* magnesiochromite (magnesium chromite): r2SCAN (remark: not the ground state) bulk modulus 196 GPa; vs measured: bulk modulus = 198.2 GPa (powder, synchrotron XRD in diamond-anvil cell to 10 GPa)
* platinum monogermanide (PtGe) (space group P63/mmc, no. 194), keeping the NiGe lattice: MS2 density of states within about 0.2 eV of the Fermi level 0.259 states/eV per atom
* TiZr5C6 (titanium zirconium carbide) (space group C2/m, no. 12): r2SCAN formation energy -1.0 eV/atom
* HfNbMo2N4 (hafnium niobium molybdenum nitride) (space group P-3m1, no. 164), ordered, space group P-3m1, 33% unlike pairs: PBEsol volume 10 Å³/atom
* AuH4WNTe4 (space group I-4), on the lattice of AgH4WNTe4: HSE06+D3 theoretical band gap 1.0 eV
* NiPtF6 (nickel platinum fluoride) (space group R-3, no. 148): LDA largest spin moment on one atom 1.585 μB
* CaAlGe (calcium aluminum germanide) (space group P-6m2, no. 187), keeping the BaAlGe lattice: PET-OMAD-S (machine-learned potential) (remark: without LO-TO splitting) highest zone-center phonon frequency 334 cm-1
* intermetallic Ir4Cu3Al (space group I4/mmm, no. 139): PBEsol elastic constant C33 303.7 GPa, elastic constant C44 160.7 GPa, Poisson's ratio (Hill average) 0.350, longitudinal speed of sound in a polycrystal 4.885 km/s, transverse speed of sound in a polycrystal 2.345 km/s, elastic Debye temperature 334.8 K
* BaCaZnS3 (space group Cmcm): PET-MAD-S 1.6 (machine-learned potential) formation energy -2.0 eV/atom
* BeCd5O6 (space group P3m1): r2SCAN mean electron effective mass 0.11 m_e
* intermetallic Pt3Ag5 (space group R-3m, no. 166): PET-MAD-S 1.6 (machine-learned potential) elastic constant C44 26.95 GPa, Poisson's ratio (Hill average) 0.364, longitudinal speed of sound in a polycrystal 3.656 km/s, transverse speed of sound in a polycrystal 1.692 km/s, elastic Debye temperature 223.5 K
* HfZrSbP (space group P-6m2), on the lattice of HfZrAsP: HISS density of states within about 0.2 eV of the Fermi level 0.169 states/eV per atom
* WRhCoCu (space group F-43m): r2SCAN density of states within about 0.2 eV of the Fermi level 0.614 states/eV per atom, mean Fermi velocity 2.507 10⁵ m/s, spin polarisation near the Fermi level 69.78 %, largest spin moment on one atom 1.352 μB
* TeAsBr (space group C2/m, no. 12): LAK theoretical smallest direct gap 1.155 eV
* C3H6N8O6 (space group P-1), at 2 GPa: HSE06+D3(BJ) mean electron effective mass 6.27 m_e
* Hg4P6N12S (space group I-43m, no. 217): r2SCAN mean electron effective mass 0.67 m_e
* Ag5PO4F2 (space group Amm2, no. 38): SOGGA volume 13 Å³/atom
* AuTa4C2As (space group P-6m2, no. 187), +1.6% biaxial strain parallel to (0001): r2SCAN+rVV10 (remark: doubtful: the average over energy may be far from the value at the Fermi level itself, and can even change the other way) density of states within about 0.2 eV of the Fermi level 0.290 states/eV per atom
* ordered GaAs0.5Sb0.5 (space group Fdd2, no. 43), I-4 configuration: r2SCAN volume 26 Å³/atom
* intermetallic Hf2TaW6 (space group C2/m, no. 12): MS2 density of states within about 0.2 eV of the Fermi level 0.742 states/eV per atom
* La2GeCl2 (space group R-3m, no. 166), +2.4% biaxial strain parallel to (0001): HSE06+D3 volume 32 Å³/atom
* rhombohedral perovskite potassium niobium oxide, +2% biaxial (10-10) strain at constant perpendicular cell length: r2SCAN theoretical band gap 2.8 eV
* C24H12B2N4S4 (space group P-1, no. 2), at a pressure of 2 GPa: rVV10 (remark: without LO-TO splitting) highest zone-center phonon frequency 3152 cm-1
* SrAl2O4 (space group Ama2): PBEsol mean electron effective mass 0.42 m_e
* ScTi2VO6 (scandium titanium vanadium oxide) (space group R3, no. 146), ordered, space group R3, 100% unlike pairs: HSE06 (remark: doubtful: the run may have ended in a false, metastable or unconverged electronic or spin state) largest spin moment on one atom 2.448 μB
* intermetallic Co2AuCu2In (space group P3m1, no. 156): PET-OMat-S (machine-learned potential) formation energy 0.2 eV/atom
* C16H30Si2 (space group P-1, no. 2), at a pressure of 2 GPa: sX-LDA theoretical band gap 4.2 eV
* intermetallic Ni3AlSn2 (space group P4/mmm, no. 123), at a pressure of 2.5 GPa: PBEsol theoretical band gap 0.0 eV
* Mg8Pd2Ag4SnSi (space group C2/m), at 3 GPa: PET-MAD-S 1.6 (machine-learned potential) volume 17 Å³/atom
* CsRb2Au3Sb2 (cesium rubidium gold antimonide) (space group R-3m, no. 166): HSE06 volume 35 Å³/atom
* PdNiSi (palladium nickel silicide) (space group P4/nmm, no. 129): vdW-DF2 bulk modulus 136 GPa
* Rh6Al5Ga3 (space group Pm): PBEsol formation energy -0.8 eV/atom